Computed values

Ti₂PtBN in R-3m
functional: r2SCAN meta-GGA
remark: with spin-orbit coupling
energy above competing phases: 112 meV/atom

Bi₄Cr₆O₁₉ in I23
functional: a learned potential, on a structure that the potential relaxed and DFT didn't
volume by a learned potential, on a structure that it relaxed and DFT didn't: 11.05 Å³ per atom
formation energy by a learned potential, on a structure that it relaxed and DFT didn't: -1.576 eV per atom
energy above rivals by a learned potential, on a structure that it relaxed and DFT didn't: 139 meV per atom

W₃Ni₂CP in Fd-3m
functional: r2SCAN meta-GGA
volume: 12 Å³/atom

WSi₂N₄ in R3m
functional: r²SCAN+rVV10
density: 6.82 g/cm³
energy above competing phases: -74 meV/atom
cohesive energy: 6.48 eV/atom

(100)-oriented RhV₄S₈ surface in P-1
functional: r2SCAN meta-GGA
remark: on (100), next to S and V
barrier to splitting gaseous H2 in r2SCAN: 0.89 eV
barrier to splitting adsorbed H2 in r2SCAN: 1.01 eV
transition-state energy for splitting H2 in r2SCAN: 0.89 eV
energy of H2's fragments side by side in r2SCAN: 0.72 eV

Mg₁₁Ga₁₈S₃₆ in P1
functional: HSE06 hybrid DFT
calculated band gap: 3.7 eV

InGaSb₂ in I-42d
functional: HSE06 hybrid DFT
calculated band gap: 0.5 eV
experiment: Ga0.5In0.5Sb (alloy, F-43m): band gap = 0.43 eV

Sr₅LaSn₄O₁₄ in Cm
functional: r²SCAN+rVV10
formation energy: -2.7 eV/atom

Y₂ReIr₃ in R-3m
functional: r2SCAN meta-GGA
net magnetic moment: 0.0 μB/atom

Rh3In6Te in Fmm2
functional: r2SCAN meta-GGA
density: 8.94 g/cm³
energy above competing phases: 29 meV/atom
cohesive energy: 3.74 eV/atom
states at Fermi level: 0.28 per eV per atom

Dy₂ScSi₂ in P4/mbm
functional: r2SCAN meta-GGA
formation energy: -0.8 eV/atom

RbCuZnTe₂ in Cm, spin polarization neglected
functional: r2SCAN meta-GGA
volume: 29 Å³/atom

BaSr₄O₅ in P6₃/mmc
functional: r²SCAN+rVV10
bulk modulus: 93 GPa

TlAsF₆ (thallium(I) hexafluoroarsenate) in R-3m
functional: r2SCAN meta-GGA
density: 5.25 g/cm³
energy above competing phases: -172 meV/atom
cohesive energy: 3.61 eV/atom

Ca₂SnON₂ in P-3m1, Al replacing Sn
functional: r²SCAN+rVV10, against HSE06's band edges
defect's donor level, below the conduction-band bottom: 2.61 eV
Al's acceptor level above the valence-band top: 0.74 eV
defect's deepest level, from the nearer band edge: 0.74 eV

TcGe₂ in C2/m
functional: r2SCAN meta-GGA
formation energy: -0.1 eV/atom

PoO₂ (polonium(IV) oxide) in Fm-3m
functional: r²SCAN+rVV10
volume: 13 Å³/atom
experiment: volume = 15.33 Å³/atom (diffraction)

Mg₂Ti₂Ru in I4/mmm
functional: SCAN
density: 4.59 g/cm³
states at Fermi level: 0.33 per eV per atom

PbSnO₄ in Pbcn
functional: r2SCAN meta-GGA
density: 8.33 g/cm³
energy above competing phases: 46 meV/atom
cohesive energy: 4.28 eV/atom

Rb₁₅Sc₇Ir₈O₃₀ in C2/m
functional: HSE06 hybrid DFT
volume: 14 Å³/atom

Li₂TiGeO₅ in P4/nmm
functional: HSE06 hybrid DFT
calculated band gap: 5.5 eV

(105)-oriented Mg₃In₄ surface in I4/mmm
functional: r²SCAN+rVV10
remark: perhaps lowered by a distortion
surface energy: 0.6 J/m2

Li₅Ta₆Se₁₂ in P-31m
functional: r²SCAN, with faces that a learned potential relaxed and DFT didn't
formation energy of a 5 nm particle, from slabs that a learned potential relaxed and DFT didn't: -0.993 eV per atom

YScS3 in R3c, (11-20) surface
functional: r2SCAN meta-GGA
surface energy: 0.8 J/m2